As1 Mg1 Na1 [P4/nmm, #129] was studied in PET-OMat-S (machine-learned potential), where its average κ<sub>L</sub> at 300 K equals 1.863 W/(m·K), its lattice contribution to the thermal conductivity normal to the c axis at 300 K equals 2.203 W/(m·K), its phonon thermal conductivity along the c-axis at 300 K equals 1.183 W/(m·K) and its directionally averaged lattice thermal conductivity at 300 K without isotope scattering equals 1.895 W/(m·K).

lanthanum aluminum germanide [I4<sub>1</sub>md, #109] (+3.6% (001) biaxial strain, out-of-plane dimension fixed) was studied in r2SCAN meta-GGA, where its mean density of states in a window of roughly ±0.2 eV centred on E<sub>F</sub> equals 0.278 states/eV per atom, its direction-averaged Drude plasma frequency equals 1.989 eV, its intraband plasma energy for polarisation parallel to the basal plane equals 2.136 eV, its ħω_p,c equals 1.654 eV, its ⟨ρλ⟩ (orientational average) equals 62.81 10⁻¹⁶ Ω m² and its ρ<sub>0λ</sub> within the basal plane equals 55.96 10⁻¹⁶ Ω m².

Ag3Pd [Pm-3m] was studied in DFT (PBEsol), where its crystal density equals 11.13 g/cc, its average nearest-neighbor distance equals 2.830 Å, its lattice parameter a equals 4.003 Å, its average distance from Ag to its 12 nearest neighbors equals 2.830 Å and its average distance from Pd to its 12 nearest neighbors equals 2.830 Å.

Within r2SCAN meta-GGA, half-Heusler ZrCoSb [F-43m, #216] is found to have an effective mass of electrons of 1.66 m0.

In the lab, LaH2 (Fm-3m) shows a volume of 15.09 Å³/atom (diffraction). fluorite-type lanthanum dihydride [Fm-3m, #225] was studied in SevenNet-0 (machine-learned potential), where its V/N equals 15.0 Å³ per atom.

cubic K3Bi [Fm-3m] was studied in GW (G0W0@PBEsol), where its calculated band gap equals 0.74 eV.

Measurements on MoP (P-6m2) at ambient pressure find a volume of 14.35 Å³/atom (diffraction). Within r2SCAN meta-GGA, WC-type molybdenum monophosphide (at a pressure of 8 GPa) is found to have a V/N of 14.0 Å³ per atom.

As measured, Ge (Fd-3m) has a Poisson's ratio of 0.278 (close to -s12/s11, cube-axis value), a longitudinal speed of sound of 5400 m/s, a transverse speed of sound of 3.2 km/s (cubic) and a Debye temperature of 370 K (diamond, 0 K). germanium-I was studied in DFT (PBEsol), where its ν<sub>H</sub> equals 0.213, its longitudinal wave velocity of the polycrystalline aggregate equals 4.989 km s⁻¹, its polycrystalline transverse sound velocity equals 3.011 km s⁻¹ and its elastic Debye temperature θ<sub>D</sub> equals 349.5 K.